Computed values

We ran PBE0 on half-Heusler SnNiTi and found that its calculated band gap is 1.40 eV.
When unstrained YC2 (I4/mmm) is measured, the band gap is 0 eV (a metal, no gap). We ran r2SCAN meta-GGA on tetragonal YC2 (I4/mmm) (+2.25% shear strain between [001] and [100]) and found that its calculated band gap is 0.00 eV.